Simulation summary

| Compound | Symmetry | System | observed | Functional | Remark | Result |
|---|---|---|---|---|---|---|
| Pb4SnS4Te | R3m | +3% uniaxial strain along [010] | - | PET-OMat-S (machine-learned potential) | - | average volume per atom 28.4 Å³ per atom |
| CaHfNi2C2 | #115 | - | - | LDA | - | lowest ω_opt(Γ) (< 0 if imaginary) 136.4 cm^-1 |
| Ga2AlN3 | #156 | - | - | GGA-PBEsol | - | a-axis length 3.152 Å; lattice parameter c 7.719 Å; crystallographic density Dx 5.212 g/cm³; average nearest-neighbor distance 1.918 Å |
| PbNiAsO4 | #2 | - | - | PBE+U | - | magnetic moment 0.00 μB/atom |
| VNiSi | #216 | +3% isotropic strain within the (111) plane | - | LDA | - | DOS within ~0.2 eV of EF 1.353 states/eV per atom; average Fermi velocity 1.286 10⁵ m/s; spin polarization around the Fermi energy 83.66 %; maximum local spin moment 0.904 Bohr magnetons |
| cubic perovskite SrHfO3 | - | - | SrHfO3 (monoclinic): formation enthalpy = -1783.6 kJ/mol (298 K) | r²SCAN | - | E_form -3.72 eV/atom |
| Ge3Si3N8 | #9 | +2% isotropic strain within the (100) plane | - | GGA-PBE | - | longest N bond length in the first coordination shell 1.902 Å; strain along the (100) plane normal -1.280 % |
| TaVS5 | #107 | under 4 GPa pressure | - | GGA-PBEsol | - | a-axis length 6.245 Å; lattice parameter c 10.29 Å; crystallographic density Dx 3.246 g/cm³; average nearest-neighbor distance 2.165 Å; S-site bond length averaged over the 2 nearest neighbours 2.228 Å |
| ZrTaMoSi6 | #3 | - | - | PET-OMAD-S (machine-learned potential) | without LO-TO splitting | highest-frequency Γ mode without LO–TO splitting 395 cm^-1 |
| MgSnO2 | #99 | - | - | rev-vdW-DF2 | - | calculated lowest direct bandgap 2.062 eV |
| MnP-type PtSi | - | - | volume = 14.79 Å³/atom (diffraction) | r²SCAN | - | average volume per atom 15.1 Å³ per atom |
| Ca2Br3Cl | #6 | ε_[001] = +1.2%, uniaxial | - | r²SCAN | - | me* 0.78 m_0 |
| Sc3InAlN5 | R3m | - | - | GGA-PBE | - | harmonic average of the effective mass of holes over crystal directions 0.634 m_0 |
| CsInMo2O8 | #164 | - | - | SCAN | doubtful | harmonic average of the effective mass of holes over crystal directions 3.345 m_0 |
| AgAl3 | #166 | - | - | GGA-PBE | - | average Fermi velocity 10.05 10⁵ m/s; direction-averaged ωp 9.371 eV; ab-plane unscreened plasma frequency 9.307 eV; intraband plasma energy for polarisation parallel to the c axis 9.500 eV; ρ × λ (directional average) 7.419 10⁻¹⁶ Ω m²; bulk resistivity × MFP, basal plane 7.441 10⁻¹⁶ Ω m² |
| Ca2Mg4PBi3 | #8 | - | - | HSE06@PBE | - | calculated band gap Eg 1.07 eV |